Computed values

- Cu2TiTe3 (space group No. 11), 2D slab, 1L nanosheet: HSE06+D3(BJ) (remark: doubtful) calculated lowest direct band-gap energy E_dir 0.462 eV
- triclinic CuWO4 (space group P-1): OFR2 (remark: not the ground state) net spin moment 0.17 Bohr magnetons per atom
- LiMgInO3 (space group No. 44): HSEsol calculated bandgap 4.13 eV
- ZrNi2Si2 (space group No. 139), Sn dopant on a Ni site, site fraction 1/10: MS1 density of electronic states g(E) within roughly 0.4 eV on either side of the Fermi level 0.425 states/eV per atom
- LaPd6Cu6 (space group C2/m): HSE06 density of electronic states g(E) within roughly 0.4 eV on either side of the Fermi level 0.233 states/eV per atom
- BaWO4 (space group C2/c), Ca substituting for W, 1 in 4: r2SCAN+rVV10 total magnetic moment per cell 4 Bohr magnetons, maximum site-projected spin moment 0.885 Bohr magnetons
- CrPS3Te, Mn dopant on a Cr site in a sheet, site fraction 1/6: PBEsol total magnetic moment per cell 17 Bohr magnetons, maximum site-projected spin moment 2.654 Bohr magnetons
- Cu2Al, (001) film, about 11 Å thick: r2SCAN calculated bandgap 0.00 eV
- Mg2CoAl3 (space group No. 194), neutral Al vacancy, 36-atom cell, chemical potentials of the pure elements: HSE06 (remark: doubtful: it includes the strain energy of another functional's geometry) energy of formation 1.18 eV
- CoNiB (space group Fdd2), Ga substituting for Co, 1 in 8: PBEsol ΔE_sub 0.76 eV
- TiVO3 (space group No. 155), neutral vanadium vacancy, supercell of 40 atoms: HSE06 (remark: not the ground state) density of electronic states g(E) within roughly 0.4 eV on either side of the Fermi level 0.058 states/eV per atom, spin polarization near the Fermi level 4.76 %, total magnetic moment per cell 17 Bohr magnetons, maximum site-projected spin moment 2.025 Bohr magnetons
- MgV2O4 (space group No. 141), Pb dopant on a vanadium site, site fraction 1/8: r2SCAN+rVV10 (remark: doubtful: it includes the strain energy of another functional's geometry) ΔE_sub 5.27 eV
- (010) In3SbS6 surface (space group No. 11), 3.8 Å thick: PBEsol valence band maximum below the vacuum level 6.16 eV
- ZrPtCuAl (space group F-43m): PBEsol bulk modulus K 169 GPa
- Cu2AgNi3O6 (space group No. 12): HSE06 calculated bandgap 0.00 eV
- mercury diiodide, neutral Hg vacancy in a sheet, supercell of 24 atoms: HISS (remark: doubtful) valence band maximum below the vacuum level 7.20 eV
- Mg2HfPd9 (space group No. 123), Zn dopant on a Mg site, site fraction 1/4: HSE06 ΔE_sub 0.67 eV
- CaAl2Si2-type BaMg2As2 (space group P-3m1), (11-20) surface, 13.4 Å film: r2SCAN+rVV10 E_surf 0.86 J/m²
- Ag2In2Se3S (space group No. 7): HSE06 calculated bandgap 1.27 eV
- ZrTa5Al2C4 (space group No. 164), vanadium dopant on a Ta site (site 3 of 3), site fraction 1/20: r2SCAN density of electronic states g(E) within roughly 0.4 eV on either side of the Fermi level 0.271 states/eV per atom
- molybdenum(IV) telluride (space group No. 186), 2D slab, 3-layer stack: MS1 calculated lowest direct band-gap energy E_dir 1.064 eV [experimental value: bulk MoTe2 (P63/mmc): smallest direct gap = 1.06 eV (spectroscopic ellipsometry)]
- (110) Ag2SiAs2 surface (space group No. 122), 7.2 Å thick: r2SCAN valence band maximum below the vacuum level 5.13 eV
- K6Fe2O5 (space group Cm), neutral K vacancy (4-fold site), 26-atom cell: LDA+U total magnetic moment per cell 1 Bohr magnetons, maximum site-projected spin moment 3.672 Bohr magnetons
- Bi2O2BrI (space group No. 99): LDA conduction-band effective mass 0.36 mₑ
- TiPt2CuAl2 (space group No. 10), Fe dopant on a Pt site (12-fold site), site fraction 1/12: HSE06 density of electronic states g(E) within roughly 0.4 eV on either side of the Fermi level 0.274 states/eV per atom, spin polarization near the Fermi level -4.98 %, maximum site-projected spin moment 3.342 Bohr magnetons
- Ta13W3 (space group No. 38), neutral Ta vacancy (site 2 of 7), supercell of 32 atoms: N12 density of electronic states g(E) within roughly 0.4 eV on either side of the Fermi level 1.111 states/eV per atom
- Ti4RuAlN2 (space group No. 187), Sb dopant on a Ru site, site fraction 1/4: r2SCAN+SOC density of electronic states g(E) within roughly 0.4 eV on either side of the Fermi level 0.491 states/eV per atom
- Nb2WTiC4 (space group No. 160), neutral C vacancy (next to 6 Nb), 32-atom cell, chemical potentials of the pure elements: HSE06 (remark: doubtful: it includes the strain energy of another functional's geometry) energy of formation 0.25 eV
- Pd6SnSb2 (space group No. 189): PET-OMat-S (machine-learned potential) C44 42.47 GPa, VRH Poisson's ratio 0.373, aggregate compressional wave velocity V_P 4.101 km s⁻¹, polycrystalline shear wave velocity 1.847 km s⁻¹, Debye temperature (elastic) 238.4 K
- MgCd4Se5, thin film exposing the (010) face, ~9 Å slab cut parallel to the {110} planes of the cubic parent structure: r2SCAN valence band maximum below the vacuum level 6.08 eV
- (101) Zn2GeTe4 surface (space group No. 121), 21.3 Å thick: WC valence band maximum below the vacuum level 5.07 eV
- VInO3 (space group R3c): TM (remark: doubtful: it includes the strain energy of another functional's geometry) enthalpy of formation -2.02 eV per atom